Calculated properties

DFT-PBEsol run on Pt2Mo-type Ni2V, point defect Va_Ni^0, supercell of 27 atoms finished: electronic DOS in a window of about ±0.4 eV centered on the Fermi energy = 0.888 states/eV per atom
MACE-MPA-0+D3(BJ) (machine-learned potential) run on GaAl2In9Se12 in P31m finished: bulk elastic modulus = 31 GPa
PW91 run on TiHf2Se6 in R-3, ultrathin sheet, 2 layers thick finished: E_vac − E_F = 5.3 eV
HSE06@PBE run on willemite-II Si3N4, point defect Ge_Si, substitution level 1/12 finished: calculated max. energy gap near E_F = 5.292 eV, calculated occupied-unoccupied gap = 5.292 eV [lab value: undoped Si3N4 (Fd-3m): band gap 4.85 eV (powder, soft X-ray emission and absorption)]
PBE+D3(BJ) run on MoWS2Se2 in P-6m2, vanadium substitutional on W, substitution level 1/4 finished: calculated max. energy gap near E_F = 0.402 eV, calculated occupied-unoccupied gap = 0.000 eV [lab value: MoWS2Se2 (alloy, P63/mmc): optical gap 1.74 eV (nanostructure, UV-Vis absorbance)]
rSCAN run on Al4AsPSb2 in Pm (remark: doubtful: it includes the strain energy of another functional's geometry) finished: heat of formation = -0.5 eV atom⁻¹
revPBE run on TiHfN in Cmmm, (100) face, 10.4 Å thick film (remark: doubtful: it includes the strain energy of another functional's geometry) finished: surface formation energy = 2.1 J/m2
DFT-PBE run on Zn3Mg2O5 in R3m, point defect N_O (site 4 of 5), substitution level 1/15 (remark: doubtful: the moment doesn't fit the electron count, so bands are partly filled on this k-mesh) finished: net spin magnetisation per cell = 0.750 μ_B, highest spin moment of any atom = 0.295 μ_B
DFT-PBEsol run on ZnMgO2, thin film exposing the (110) face, approximately 8 Å thick, {100} in cubic notation, with beryllium replacing the outermost zinc finished: mean distance to the closest neighbouring atom = 1.938 angstrom, distance between the outermost atomic planes = 6.302 angstrom, nearest-neighbour distance from a substitution site to the rest of the slab = 1.623 angstrom
DFT-PBE run on Zn7CdS8 in P3m1, point defect P_S (site 3 of 8), 12.5% P-doped (remark: doubtful) finished: net spin magnetisation per cell = 0.130 μ_B, highest spin moment of any atom = 0.048 μ_B
DFT-PBEsol run on SnSiO4 in Cmmm, (010) face, 9.7 Å thick film finished: surface formation energy = 1.3 J/m2
DFT-PBEsol run on Ga3InAs3Sb in Cm, (010) face, 6.3 Å thick film finished: mean distance to the closest neighbouring atom = 2.498 angstrom, distance between the top and bottom atomic planes of the slab = 4.914 angstrom, shortest interatomic distance = 2.417 angstrom